According to DFT (r2SCAN), Bi substituting for Nb in δ′-NbN in P63/mmc (1 in 18) has a density of states within about 0.4 eV of the Fermi energy of 0.216 states/eV per atom. At the DFT (PBEsol) level, Mg replacing Ti in TiPtNiAl3 in Amm2 (with 16.7% magnesium) shows a lattice parameter a of 3.654 Å, a lattice parameter b of 3.920 Å, a c-axis lattice parameter of 11.73 Å, an average distance from the impurity site to the 12 nearest atoms of 2.740 Å and a relative variation of the volume per atom of 0.399 %. At the DFT (r2SCAN) level, GaB2As3 (100) in Imm2 (d_slab = 5.4 Å) shows a surface energy per unit area of 1.02 J m⁻². At the GW (G0W0@PBE) level, GaBNAs in P-6m2 shows a calculated band-gap energy of 0.80 eV. At the DFT (LDA) level, F replacing O (next to 1 Mg and 3 Zn) in MgZn3O4 in Amm2 (substituted fraction x = 1/16) shows a lattice parameter a of 3.244 Å, a lattice parameter b of 7.760 Å, a c-axis lattice parameter of 7.746 Å, an average distance from the impurity site to the 4 nearest atoms of 2.148 Å and a relative variation of the volume per atom of 1.923 %. At the hybrid DFT (HSE06) level, an ultrathin sheet of In2TeSe in P63mc (thickness of 3 layers) (remark: doubtful) shows an ionization potential (IP) of 5.27 eV. At the PET-OMat-S (machine-learned potential) level, MoCoSi in F-43m (remark: without LO-TO splitting) shows a highest Γ-point phonon frequency of 318 cm^-1. According to LAK, Pt (platinum) (remark: doubtful) has a density of states within about 0.4 eV of the Fermi energy of 1.480 states/eV per atom. At the SevenNet-l3i5 (machine-learned potential) level, MgInAlO4 (11-20) in R3m (d_slab = 8.2 Å) shows a surface energy per unit area of 1.14 J m⁻². At the DFT (r2SCAN) level, Pb4TeS3 in Pm-3m shows a B_0 of 54 GPa. At the DFT (PBEsol) level, HfMoFe2Sb2 in R3m shows a calculated widest band gap in the vicinity of the Fermi level of 0.393 eV and a calculated energy gap between occupied and unoccupied states of 0.393 eV. At the DFT (PBEsol) level, the (110) surface of zinc-blende GaSb in F-43m (10.8 Å film) shows a surface energy per unit area of 0.57 J m⁻². According to DFT (PBEsol), cadmoselite (cadmium selenide) has a calculated widest band gap in the vicinity of the Fermi level of 0.436 eV and a calculated energy gap between occupied and unoccupied states of 0.436 eV. Experiment gives it a band gap of 1.8 eV (hexagonal). According to DFT (r2SCAN), Ir2PtPd2Ni3Si4 in Pm (remark: doubtful: it includes the strain energy of another functional's geometry) has a ΔE_f of -0.55 eV per atom. According to MACE-MPA-0 (machine-learned potential), neutral H at an interstitial site in SnGeO2 in P4/nmm (biaxially strained by -0.75% in the (001) plane, supercell of 32 atoms, pure-element chemical potentials) (remark: doubtful: it includes the strain energy of another functional's geometry) has a formation enthalpy of -0.34 eV. At the DFT (LDA) level, MnCoSi (010) in Pnma (d_slab = 7.1 Å) shows a density of states within about 0.2 eV of the Fermi energy of 0.815 states/eV per atom, a spin polarization near E_F of -24.48 % and a maximum atom-resolved spin moment of 2.919 μB. According to DFT (r2SCAN), Ag replacing Zn in cubic perovskite potassium zinc fluoride (substituted fraction x = 1/8) has a net spin magnetisation per cell of 1 μB and a maximum atom-resolved spin moment of 0.499 μB. According to DFT (PBE), the (001) surface of reidite (ZrSiO4) in I41/a (5.3 Å film) has a CBM depth below vacuum of 3.25 eV. At the DFT (PBE) level, a neutral Be-site vacancy in BeTiB in P-6m2 (24-atom host supercell) shows a density of states within about 0.4 eV of the Fermi energy of 0.514 states/eV per atom. According to AM05, NiCu (001) in C2/m (d_slab = 8.4 Å) (remark: doubtful: it includes the strain energy of another functional's geometry) has a surface energy per unit area of 2.51 J m⁻². At the DFT (PBE) level, a neutral Mg-site vacancy in chalcopyrite magnesium germanium phosphide (32-atom host supercell) shows an average displacement of first-nearest-neighbor atoms away from the defect site of -0.120 Å and a largest host-atom relaxation distance of 0.143 Å. According to DFT (LDA), P replacing Se in β-indium monoselenide (substituted fraction x = 1/16) (remark: doubtful: the moment doesn't fit the electron count, so bands are partly filled on this k-mesh) has a net spin magnetisation per cell of 0.556 μB and a maximum atom-resolved spin moment of 0.119 μB. According to PW91, fluorite-type cobalt disilicide (110) (d_slab = 7.5 Å) has a work function φ of 4.99 eV. In the lab, CoSi2 (Fm-3m) shows a work function of 4.77 eV (photoemission in ultrahigh vacuum). At the r2SCAN0 level, a neutral Se-site vacancy (site 1 of 3) in InGa3Se3S in P3m1 (32-atom host supercell) shows a calculated widest band gap in the vicinity of the Fermi level of 1.533 eV and a calculated energy gap between occupied and unoccupied states of 1.533 eV.